Calculated properties

PBEsol+D3 run on LaCdGa2Al4 [#123] finished: density of states within about 0.2 eV of the Fermi level = 0.347 states/eV per atom
SOGGA run on Ca2TiSnPN3 [#6], under biaxial strain of -2.4% in the (001) plane finished: density of states within about 0.2 eV of the Fermi level = 0.096 states/eV per atom
PBEsol+DMFT run on Mn6BGe2 [P-62m], +1% uniaxial strain along [11-20] finished: largest lasting moment of a d shell in the paramagnet = 2.914 μB, largest instantaneous moment of a d shell = 3.224 μB
DFT-r2SCAN run on Ni2AgCu3Al2 [R3m] finished: energy of formation = -0.19 eV/atom
rigid-ion Morse (force field) run on Mg4Zn3O7 [#166], R-3m site ordering, fraction of unlike pairs = 43% finished: volume = 9.3 Å³/atom
DFT-HSE06 run on Sn4Ge4SeSTe6 [#6], under biaxial strain of -2% in the (001) plane finished: calculated smallest direct gap = 0.346 eV, energy relative to the unstrained cell = 5.174 meV/atom, mean in-plane stress, positive in tension = -1.605 GPa
DFT-PBEsol run on Pd2MnGa [Fm-3m] finished: net moment = 1.01 μB/atom
PBEsol+DMFT run on SrCuSe2 [#63] finished: largest lasting moment of a d shell in the paramagnet = 0.004 μB, largest instantaneous moment of a d shell = 0.427 μB, mass enhancement of the quasiparticles = 1.006
SevenNet-l3i5 (machine-learned potential) run on Mn5Fe2Co3 [#123], under biaxial strain of -1% in the (100) plane finished: volume = 10.5 Å³/atom
r2SCAN-L run on Ti4MoAl3 [#123], using the Ti4MoRu3 cell parameters finished: density of states within about 0.2 eV of the Fermi level = 0.872 states/eV per atom
DFT (LDA) run on Nb2TiSiC4 [P3m1] finished: volume = 12.4 Å³/atom
MACE-MPA-0 (machine-learned potential) run on Y3Pd2Sn7 [#166] finished: volume = 25.1 Å³/atom
rVV10 run on C6F4I2 [#14] finished: volume = 17.2 Å³/atom; vs experimental value: volume = 17.39 Å³/atom (180 K, diffraction)
DFT-PBEsol run on AuAgF6 [#149] finished: mean electron mass = 1.17 m_e
HISS run on Zr2Ag2Ga3Sn [#69] finished: volume = 18.3 Å³/atom
DFT-HSE06 run on Pb2HgO2Cl2 [#12] finished: volume = 22.9 Å³/atom
rev-vdW-DF2 run on Fe2AsI [#160], under 4.5 GPa pressure finished: density of states within about 0.2 eV of the Fermi level = 0.940 states/eV per atom, mean Fermi velocity = 1.657 10⁵ m/s, spin polarisation near the Fermi level = 42.28 %, largest spin moment on one atom = 1.902 μB
r2SCAN+D4 run on Mg4CdZnS6 [#10] finished: mean electron mass = 0.33 m_e
MS-B86bl run on ZrPd2Al [#194] (remark: doubtful: it includes the strain energy of another functional's geometry) finished: energy of formation = -0.91 eV/atom
DFT-r2SCAN run on Hg2SiGe2 [Cm] finished: energy of formation = 0.27 eV/atom
rev-vdW-DF2 run on PdPbS2Te [#12] finished: volume = 28.1 Å³/atom
DFT-PBEsol run on PbZn2SnS4 [#47] finished: energy of formation = -0.37 eV/atom
BEEF-vdW run on PtTaBr6 [C2/m] finished: density of states within about 0.2 eV of the Fermi level = 0.428 states/eV per atom
DFT-HSE06 run on double perovskite strontium aluminum tantalate [#225] finished: lattice constant a = 7.785 Å, density = 6.747 g/cm³, mean distance to the nearest neighbour = 2.089 Å; vs experimental value: a = 7.795 Å (polycrystal)
PET-MAD-S 1.6 (machine-learned potential) run on ScZr2Au3Al3 [#38] finished: energy of formation = -0.73 eV/atom
MACE-MPA-0 (machine-learned potential) run on WMo2CrC4 [#44], Imm2 site ordering, fraction of unlike pairs = 44% finished: volume = 9.9 Å³/atom
DFT-PBEsol run on La4ScGa3O12 [#2], using the La4AlGa3O12 cell parameters finished: bulk modulus = 212 GPa
r2SCAN+D3(BJ) run on silver trifluoride (AgF3) [#12] (remark: doubtful: a missing or small moment may come from starting with too little spin, or none) finished: density of states within about 0.2 eV of the Fermi level = 0.487 states/eV per atom
DFT-PBEsol run on Ba2BiPO2Te3 [#8] finished: hole mass (harmonic mean over directions) = 0.280 m_e
DFT-PBEsol run on 2H-strontium nickelate finished: hole mass (harmonic mean over directions) = 3.223 m_e
DFT-PBEsol run on CdTe [P6422] finished: elastic constant C44 = 19.01 GPa, Poisson's ratio (Hill average) = 0.337, longitudinal speed of sound in a polycrystal = 3.267 km/s, transverse speed of sound in a polycrystal = 1.618 km/s, elastic Debye temperature = 173.3 K; vs experimental value: CdTe (zincblende, F-43m): Poisson's ratio = 0.41, longitudinal speed of sound = 3.4 km/s (300 K), transverse speed of sound = 1.7 km/s (300 K), Debye temperature = 160 K (calorimetric, low-temperature limit)
DFT-HSE06 run on FeV2S4 [#12] (remark: doubtful: the cell isn't fully relaxed) finished: volume = 17.2 Å³/atom